DFT results

HfZr3N2 in P-3m1; r2SCAN; cell volume per atom 16 Å³ per atom
Sc3Fe4Ge4 (scandium iron germanide) in Immm; r2SCAN; cell volume per atom 16 Å³ per atom
MnRuBe4 in F-43m; r2SCAN; cell volume per atom 9 Å³ per atom
ThMo2Ge2C in P4/mmm; r2SCAN; cell volume per atom 17 Å³ per atom
FeNi8 intermetallic in C2/m; r2SCAN; cell volume per atom 11 Å³ per atom
K2Pt(CN)4 in Pccn; r2SCAN+rVV10; cell volume per atom 19 Å³ per atom; vs experiment: volume 19.88 Å³/atom (diffraction)
Sc32Sb31 in Im-3m, no spin; r2SCAN; cell volume per atom 24 Å³ per atom
zincospiroffite (Zn2Te3O8); HSE06+D3; cell volume per atom 14 Å³ per atom; vs experiment: volume 14.82 Å³/atom (diffraction)